DFT results

## rhombohedral LaOH in R-3m, (11-20) surface plane, slab thickness = 10.0 Å
HISS results
theoretical lowest direct bandgap: 4.181 eV

## cubic perovskite BaFeO₃, substitutional zirconium impurity at the barium site (Zr_Ba), 1-in-8 replacement
PBEsol+DMFT results
largest screened d-shell local moment in the paramagnetic phase: 3.960 μ_B
largest instantaneous d-electron local moment: 4.091 μ_B

## 1T-SnSe₂ in P-3m1, substitutional silicon impurity at the tin site (Si_Sn), 1-in-9 replacement
hybrid DFT (HSE06) results
theoretical largest eigenvalue gap in the neighborhood of the Fermi level: 1.188 eV
theoretical energy separation between the highest filled and lowest empty states: 1.188 eV
observed: undoped SnSe2 (P-3m1): band gap = 1.0 eV

## monoclinic Ta₂NbW₂Mo₄ in C2/m
PET-OMat-S (machine-learned potential) results
minimum optical phonon frequency ω_min at the Γ point (imaginary modes negative): 111.4 cm-1

## tetragonal Fe₄Pd₄Ni in I4/mmm, (001) surface plane, slab thickness = 3.6 Å
DFT (r2SCAN) results
highest spin magnetic moment among all atomic sites: 3.300 μ_B

## cubic Fe₃Ga in Pm-3n
PBEsol+DMFT results
largest screened d-shell local moment in the paramagnetic phase: 1.712 μ_B
largest instantaneous d-electron local moment: 2.321 μ_B

## Ti2PdSi2 in C2/m, neutral Si-on-Pd antisite, 30-atom cell, from the pure elements
hybrid DFT (HSE06) results
remark: doubtful: it includes the strain energy of another functional's geometry
E_form: 1.52 eV

## cubic NiZnAs in F-43m
LAK results
DOS within ~0.4 eV of EF: 0.420 states/eV per atom

## GaAlAsSb in Pmm2, (010) surface, 18.8 Å film
hybrid DFT (HSE06) results
CBM depth below vacuum: 3.95 eV

## cubic Fe₃Ir in Fm-3m
DFT-PBEsol results
average volume per atom: 12.3 Å³ per atom

## cubic Mn₁₅FeAl₁₆ in Fm-3m
DFT (r2SCAN) results
DOS within ~0.4 eV of EF: 0.547 states/eV per atom
spin polarization ratio near the Fermi energy: -39.55 %
highest spin magnetic moment among all atomic sites: 3.399 μ_B

## cubic MgPtNiAl in F-43m, neutral aluminum-on-nickel antisite (Al_Ni), simulation box of 32 atoms
hybrid DFT (HSE06) results
DOS within ~0.4 eV of EF: 0.340 states/eV per atom

## cubic Ag₇Al in Fm-3m, substitutional thallium impurity at the aluminum site (Tl_Al), 1-in-4 replacement
hybrid DFT (HSE06) results
substitution energy: 0.39 eV

## BaCdAsF in P4/nmm, (100) surface, 13.1 Å film
DFT (LDA) results
theoretical energy gap: 0.90 eV

## monoclinic Na₂MgIrO₄ in P2/m
DFT (r2SCAN) results
heat of formation: -1.77 eV per atom

## monoclinic PdAgO₂ in C2/m
DFT-PBEsol results
average volume per atom: 13.4 Å³ per atom

## monoclinic Zr₂Ti₂Te₃Se₄S in Pm
r²SCAN+rVV10 results
theoretical energy gap: 0.00 eV

## tetragonal HfPdCuSi₂ in I-4m2
PET-OMat-S (machine-learned potential) results
bulk modulus: 155 GPa

## orthorhombic InAl₂As₃ in Cmc2₁, (100) surface plane, slab thickness = 12.3 Å
SCAN+rVV10 results
CBM depth below vacuum: 3.89 eV

## tetragonal VAu₈ in I4/mmm
DFT-PBEsol results
remark: not the ground state
minimum optical phonon frequency ω_min at the Γ point (imaginary modes negative): 58.51 cm-1

## rhombohedral Y₃ScO₆ in R-3, substitutional gold impurity at the scandium site (Au_Sc) (site 1 of 2), 1-in-4 replacement
DFT (r2SCAN) results
lattice parameter along the a axis: 9.487 angstrom
unit-cell edge length c: 10.95 angstrom
average of the 6 shortest interatomic distances from the doping site: 2.195 angstrom
atomic volume change ΔΩ/Ω0: 0.821 %

## orthorhombic IrSi, (010) surface plane, slab thickness = 9.7 Å
vdW-DF3-opt1 results
work function: 5.05 eV
observed: IrSi (Pnma): work function = 5.08 eV (photoemission in UHV)

## HgTlCl, (100) surface slab, ≈9-Å-thick layer with the outermost Cl substituted by I, indices in the ordered crystal's lattice basis
DFT-PBEsol results
nearest-neighbor distance averaged over all atoms: 3.089 angstrom
separation of the outermost nuclei along the surface normal: 7.386 angstrom
first-neighbor distance from a substitutional site to the film's host atoms: 3.228 angstrom

## orthorhombic Hf₂NbSiC₄ in Pmc2₁, neutral hafnium vacancy (V_Hf) (site 1 of 2), pure-element reservoirs, 32-atom supercell
DFT (LDA) results
remark: doubtful: it includes the strain energy of another functional's geometry
E_form: 5.76 eV